Simulation summary

[optB88-vdW] Li2W2O7 (P-1): volume per atom = 12 Å3/atom [expt.: volume = 12.26 Å³/atom (diffraction)]
[WC] indium antimonide-I: volume per atom = 35 Å3/atom [expt.: volume = 33.98 Å³/atom (diffraction)]
[MACE-MPA-0 (machine-learned potential)] MnNbSi2 (P2_1, #4), +1.6% uniaxial strain along [010]: volume per atom = 15 Å3/atom
[PBE] Fe2ZrSi2 (I4/mmm), +1.2% biaxial strain in the (001) plane: volume per atom = 14 Å3/atom